Simulation summary

barium lanthanum cobalt oxide (Ba2LaCoO6) (space group Fm-3m, No. 225); AM05; total magnetic moment per atom: 0.2 μB/atom
rubidium sodium iron bromide (Rb2NaFeBr6) (space group Immm, No. 71), parallel spin configuration; B3LYP; total magnetic moment per atom: 0.5 μB/atom
TiMnPt2 (space group P4/mmm), on the lattice of ZrMnPt2; WC; total magnetic moment per atom: 0.7 μB/atom
cesium rubidium rhodium oxide (Cs3RbRhO4) (space group Cm, No. 8); r²SCAN; total magnetic moment per atom: 0.3 μB/atom
BiFeO3 (BFO) (space group R3c, No. 161); PBEsol+SOC (remark: not the ground state); total magnetic moment per atom: 0.6 μB/atom; vs measured: BiFeO3 (perovskite): saturation moment per atom 0.01 μB (in a saturating field, 5 K, weak ferromagnetism of canted antiferromagnet, epitaxial film, SQUID magnetometry)
lanthanum manganese indium boride (LaMn2In2B) (space group P4/mmm, No. 123), constrained to the LaRu2In2B lattice; LAK; total magnetic moment per atom: 0.9 μB/atom
ScNb4Fe5 (space group P4/mmm), -1.2% uniaxial strain along [100]; vdW-DF2; total magnetic moment per atom: 0.3 μB/atom
BaSrPbRuO6 (space group F-43m, No. 216); r²SCAN (remark: not the ground state); total magnetic moment per atom: 0.3 μB/atom
TiCr2MnO8 (space group Cm); HSE03; total magnetic moment per atom: 0.6 μB/atom
strontium manganese cadmium phosphide (SrMnCdP) (space group P4/nmm, No. 129), constrained to the SrMnZnP lattice; HSE; total magnetic moment per atom: 1.1 μB/atom
barium tantalum chromium oxide (Ba3Ta2CrO9) (space group P-3m1, No. 164), [0001] axis strained uniaxially by -2%; GGA-PBEsol; total magnetic moment per atom: 0.1 μB/atom
Fe6CN2 (space group P-31m, No. 162), pressure: 20 GPa; GGA-PBEsol (remark: doubtful); total magnetic moment per atom: 0.7 μB/atom
MnTaMoIr (space group F-43m); r²SCAN (remark: doubtful); total magnetic moment per atom: 0.8 μB/atom
Mn-Fe-Zn compound MnFe2Zn (space group P4/mmm, No. 123); optB86b-vdW; total magnetic moment per atom: 0.2 μB/atom
Fe2CoGe (space group F-43m), -1% uniaxial strain along [001]; GGA-PBEsol; total magnetic moment per atom: 1.3 μB/atom; vs measured: unstrained Fe2CoGe (F-43m): saturation moment per atom 1.35 μB (polycrystal, 5 K, SQUID magnetometry at 5 T)
magnesium manganese germanide (MgMnGe) (space group P4/nmm, No. 129); r²SCAN; total magnetic moment per atom: 1.2 μB/atom